crystal  symmetry  functional  result  measured
Bi2OS2  P4/nmm  HSE06+D3(BJ)  calculated minimum direct band gap 1.220 eV; reciprocal of the direction-averaged inverse hole effective mass 0.151 m_0; Hill shear modulus 35.80 GPa; Hill Young's modulus EH 93.12 GPa; C11 159.3 GPa; C12 87.14 GPa  optical gap 0.99 eV (from a Tauc plot that assumes a direct transition, at an unstated temperature, by diffuse reflectance, on a powder)
TeAsBr  C2/m  rev-vdW-DF2  calculated minimum direct band gap 0.887 eV  -